With DFT-LDA, we obtain for Sc3CrO6 (space group R-3) a spin contribution to the Cr magnetic moment of 2.29 μB. With PBEsol with its own U and V, we obtain for CrOCl (space group Pmmn) (at the r2SCAN+U+rVV10 geometry) a spin contribution to the Cr magnetic moment of 2.53 μB. Calculations on YCrO4 (space group I41/amd) with MS2 yield a spin contribution to the Cr magnetic moment of 0.76 μB. With r2SCAN0, we obtain for spinel HgCr2S4 a spin contribution to the Cr magnetic moment of 2.89 μB. In the lab, it shows an ordered moment of 2.71 μB (for Cr, 4.2 K). Calculations on Sr3Cr2O8 (space group R-3m) with RPBE yield a spin contribution to the Cr magnetic moment of 0.74 μB. With r2SCAN+D3, we obtain for Cr3Ir (space group Pm-3n) a spin contribution to the Cr magnetic moment of 1.95 μB. Calculations on tongbaite (Cr3C2) with OFR2 yield a spin contribution to the Cr magnetic moment of 0.00 μB and a spin contribution to the C magnetic moment of 0.00 μB. With BEEF-vdW, we obtain for B20 CrSi a spin contribution to the Cr magnetic moment of 0.59 μB. Calculations on A15 Cr3Si with DFT (r2SCAN) yield a spin contribution to the Cr magnetic moment of 0.99 μB. With r2SCAN-L, we obtain for A15 Cr3Ga (space group Pm-3n) a spin contribution to the Cr magnetic moment of 0.00 μB. Calculations on CrB (space group Cmcm) with LAK yield a spin contribution to the Cr magnetic moment of 1.17 μB. Calculations on rutile-type CrO2 with DFT (PBE) yield a spin contribution to the Cr magnetic moment of 1.75 μB. Calculations on CrF2 (space group P21/c) with r2SCANh yield a spin contribution to the Cr magnetic moment of 3.11 μB. When it is measured, the ordered moment is 3.96 μB (for Cr, 4.2 K). Calculations on clinopyroxene LiCrGe2O6 (space group P2_1/c) with B3LYP yield a spin contribution to the Cr magnetic moment of 2.40 μB. In experiments on it, the ordered moment is 2.33 μB (for Cr). Calculations on Cr3B4 (space group Immm) with revTPSS yield a spin contribution to the Cr magnetic moment of 0.00 μB. Calculations on Cr2GaC (space group P6_3/mmc) with DFT-LDA yield a spin contribution to the Cr magnetic moment of 0.00 μB.